Formula & Symmetry & Case & Functional & Remark & Result & observed \\
\hline
Li3PS2Se2 & P-421m & Cmm2 order with 29% unlike pairs & PBE0@PBE & doubtful: the cells may differ in a second way, such as a distortion that only some of them made, so their differences needn't come from the stated change & calculated band gap 3.73 eV & - \\
Na$_{2}$Mn$_{3}$NbO$_{8}$ & No. 166 & - & WC & not the ground state & density of states within about 0.4 eV of the Fermi level 0.485 states/eV per atom; spin polarisation near the Fermi level 73.43 %; largest spin moment on one atom 3.628 μB & - \\
NaMnF3 & Pm-3m & - & PBEsol & not the ground state & largest spin moment on one atom 4.455 μB & - \\
TaNb2CN2 & Immm & - & PET-OMAD-S (machine-learned potential) & - & lowest optical phonon at the zone centre (negative if imaginary) 95.02 cm⁻¹ & - \\
NbSe$_{2}$ & - & sheet, +2% equibiaxial in-plane strain & GFN1-xTB (tight binding) & - & calculated band gap 0.00 eV & - \\
Al$_{4}$C$_{2}$Sn & No. 160 & under 8 GPa & PBE+D3(BJ) & - & calculated band gap 0.00 eV & - \\
TiSi$_{2}$C$_{3}$ & No. 156 & - & HSEsol & - & calculated band gap 1.95 eV & - \\
B2 ZnEr & Pm-3m & - & PBE & - & volume 23.0 Å³/atom & - \\
Ga$_{2}$AlBN$_{4}$ & No. 156 & under 2 GPa & PBEsol & - & volume 9.7 Å³/atom & - \\
TlCrVO$_{5}$ & No. 31 & - & r2SCAN & - & largest spin moment on one atom 1.940 μB & - \\
rock-salt NaF & No. 225 & - & PBEsol & without LO-TO splitting & highest zone-center phonon frequency 245 cm-1 & highest zone-centre phonon = 250.5 cm⁻¹ \\
LiAuS$_{2}$ & No. 1 & - & PBE & - & mean electron effective mass 0.70 m_e & - \\